Calculated properties

At the SevenNet-0 (machine-learned potential) level, D022 VNi3 shows an atomic volume of 11 Å³ per atom. When it is measured, the volume is 11.31 Å³/atom (diffraction).
According to SevenNet-l3i5 (machine-learned potential), Mg2GeSiN4 [Pc] has a Voigt–Reuss–Hill shear modulus of 90.19 GPa, a Hill-averaged Young's modulus of 227.1 GPa and a Poisson's ratio (Voigt–Reuss–Hill average) of 0.259.
At the DFT (r2SCAN) level, Zn_Si (site 3 of 4) in TiVSi4 [P2_1/m] (6.25% Zn-doped) shows a mean density of states in a window of roughly ±0.4 eV centred on EF of 0.347 states/eV per atom.
At the DFT-LDA level, Ta2TiC3 [I4/mmm] (remark: doubtful: it includes the strain energy of another functional's geometry) shows a ΔEf of -0.8 eV/atom.
According to optB88-vdW, Hf2ZrSe3Te3 [Cm] has a mean density of states in a window of roughly ±0.2 eV centred on EF of 0.140 states/eV per atom.
According to DFT (PBE), InAs has an atomic volume of 30 Å³ per atom. As measured, it has a volume of 27.79 Å³/atom (diffraction).
According to r2SCAN+D3(BJ), NbMoS2Se2 [P3m1] has a unit-cell parameter a of 3.314 Å and a c-axis length of 12.53 Å.
At the PET-OMAD-S (machine-learned potential) level, ordered In0.375Al0.625As [Amm2] shows a ΔEf of -0.3 eV/atom.
At the DFT (PBEsol) level, BeTiCTe [R3m] shows a mean density of states in a window of roughly ±0.4 eV centred on EF of 0.595 states/eV per atom.
At the DFT (r2SCAN) level, CaCu5-type LaNi5 [P6/mmm] shows a mean density of states in a window of roughly ±0.4 eV centred on EF of 0.810 states/eV per atom, a degree of spin polarisation around EF of -52.22 % and a maximum local spin moment of 0.491 μB.
At the Stillinger-Weber (force field) level, ordered Cd0.2Hg0.8S [I-4m2] shows a lowest zone-center optical phonon frequency (negative if imaginary) of 45.21 cm⁻¹.
According to MACE-MPA-0 (machine-learned potential), BaSrTiSnO6 [Pmm2] has an atomic volume of 14 Å³ per atom.
At the DFT (PBEsol) level, the (010) surface of FeNiB2 [Pmn21] (15.6 Å film) (remark: doubtful) shows a work function of 4.6 eV.
According to optB88-vdW, the In2AlNSb2 (11-20) surface [P3m1] (6.2 Å thick film) has an electron affinity (EA) of 4.6 eV.
According to GLLB-SC, As2S3 [Pnma] (remark: doubtful) has a hole effective mass (harmonic mean over directions) of 0.917 m0.
At the DFT (r2SCAN) level, the L21 Ru2TiSn (110) surface (4.4 Å thick film) shows a work function of 4.4 eV.